1. A15 IrNb3: DFT-PBEsol mean atomic volume 16.7 Å³/atom; vs experiment: volume = 16.89 Å³/atom (diffraction)
2. Ta3TiW2 (Cmm2, #35): DFT-PBEsol DOS near EF (about ±0.2 eV) 1.145 states/eV per atom, Voigt–Reuss–Hill shear modulus 61.80 GPa, E_Hill 169.1 GPa, Drude plasma energy ħω_p averaged over directions 5.948 eV, direction-averaged ρλ 6.945 10⁻¹⁶ Ω m², νH 0.368
3. MnSe (I-4m2): LDA+U mean atomic volume 24.5 Å³/atom; vs experiment: MnSe (P63mc): volume = 24.70 Å³/atom (diffraction)
4. Cu4Si (I4/m, #87): OFR2 mean atomic volume 11.5 Å³/atom
5. K2NiF4-type Ba2O4Zr, P = 12 GPa: DFT (LDA) mean atomic volume 15.0 Å³/atom; vs experiment: Ba2O4Zr (I4/mmm) at ambient pressure: volume = 17.16 Å³/atom (diffraction)
6. Mo3S3Se2Te (Cm), +1.5% biaxial strain in the (001) plane: MACE-MPA-0+D3(BJ) (machine-learned potential) mean atomic volume 20.2 Å³/atom
7. Cd2Nb (P6/mmm, #191): DFT-r2SCAN DOS near EF (about ±0.2 eV) 0.875 states/eV per atom, ⟨vF⟩ 2.468 10⁵ m/s, Drude plasma energy ħω_p averaged over directions 2.882 eV, in-plane Drude plasma frequency 2.054 eV, bare c-axis plasma frequency ωp,c 4.060 eV, direction-averaged ρλ 21.74 10⁻¹⁶ Ω m²
8. Ga4In2PSb5 (P3m1), +2.4% biaxial strain in the (11-20) plane: BEEF-vdW (remark: without LO-TO splitting) highest-frequency Γ mode without LO–TO splitting 299 cm^-1
9. SiTi3 (Pm-3n, #223): DFT-HSE06 formation enthalpy -0.42 eV/atom
10. AuPd2Zn3 (P4/mmm, #123), (001) in-plane biaxial strain of +0.5%: PET-OMAD-S (machine-learned potential) (remark: without LO-TO splitting) highest-frequency Γ mode without LO–TO splitting 202 cm^-1
11. HfO3Zn (R3c, #161): DFT-HSE06 conduction-band effective mass 0.40 m₀
12. Br6Li2RbSb (R-3, #148), biaxially strained by +1.6% in the (0001) plane, cell otherwise fixed: DFT (LDA) ΔE vs. the undeformed cell 2.050 meV/atom, average in-plane stress (σxx + σyy)/2 (tensile > 0) 0.650 GPa
13. Pb5SSe2Te2 (R-3m, #166): DFT-r2SCAN (remark: without LO-TO splitting) highest-frequency Γ mode without LO–TO splitting 197 cm^-1
14. AgBiCaSr (F-43m, #216): HSE12s theoretical smallest direct gap 0.209 eV
15. CHf2InTa (P4/mmm, #123): PET-OMat-S (machine-learned potential) formation enthalpy -0.37 eV/atom
16. wurtzite AsB (P6_3mc, #186), P = 16 GPa: DFT-PBEsol n∞ (orientational average) 3.073, Δn (ne − no) 0.090; vs experiment: AsB (F-43m) at ambient pressure: refractive index = 3.04 (at 908 nm, Fabry-Perot interference)
17. ordered AlP0.75As0.25 (Amm2, #38), (010) in-plane biaxial strain of -4.5%: DFT-r2SCAN (remark: without LO-TO splitting) highest-frequency Γ mode without LO–TO splitting 471 cm^-1
18. Co2FePd5 (I4/mmm, #139): DFT-PBEsol DOS near EF (about ±0.2 eV) 0.975 states/eV per atom, spin polarisation near the Fermi level -72.08 %, max. atomic spin moment ms 3.263 μB
19. L21 HfPd2Sn, biaxially strained by +1.6% in the (001) plane, cell otherwise fixed: DFT-r2SCAN (remark: without LO-TO splitting) highest-frequency Γ mode without LO–TO splitting 136 cm^-1
20. ordered Sc0.5Ga0.5N (P4/nmm, #129), same cell size and shape as ScInN2: M06-SX theoretical energy gap 2.18 eV
21. Sr7CaP4 (R3m): HSE06+D3(BJ) polycrystalline P-wave velocity 3.459 km/s, polycrystalline transverse sound velocity 1.900 km/s, Debye characteristic temperature from elastic data 186.1 K
22. BaP4Pd2 (I4/mmm, #139): DFT-r2SCAN mean atomic volume 20.0 Å³/atom
23. TeZr (P4/nmm, #129), (001) in-plane biaxial strain of -2.4%: optB88-vdW lowest zone-centre optic mode frequency (negative when imaginary) 73.05 cm^-1
24. Al4P2AsSb (Pmm2), at 1 GPa: PBE0-1/3 theoretical smallest direct gap 2.447 eV
25. Cu2NiPt (I-4m2, #119): PET-OMat-S (machine-learned potential) Debye characteristic temperature from elastic data 320.0 K
26. PdPtTi6 (Pm-3, #200): r2SCAN+SOC formation enthalpy -0.53 eV/atom
27. Cd5MgTe7Zn (R3m, #160): DFT-PBEsol conduction-band effective mass 0.08 m₀
28. AuAlTe2 (R-3m): PET-OMat-S+D3(BJ) (machine-learned potential) K0 49 GPa
29. TiMo5 (Cmmm): DFT-HSE06 (remark: without LO-TO splitting) highest-frequency Γ mode without LO–TO splitting 301 cm^-1
30. SnGe4Se4Te (R3m): DFT-PBEsol Voigt–Reuss–Hill shear modulus 29.63 GPa, E_Hill 73.39 GPa, c11 106.5 GPa, c12 23.26 GPa, c13 30.13 GPa
31. NTi (P-6m2, #187): DFT-HSE06 DOS near EF (about ±0.2 eV) 0.124 states/eV per atom, spin polarisation near the Fermi level -25.70 %, max. atomic spin moment ms 0.648 μB
32. C3O8Si (C2, #5): DFT-PBEsol ρ_calc 3.067 g/cm³, nearest-neighbor distance averaged over all atoms 1.394 angstrom, length of lattice vector a 5.933 angstrom, unit-cell parameter b 5.908 angstrom, lattice parameter c 5.934 angstrom, β angle of the conventional unit cell 90.34 deg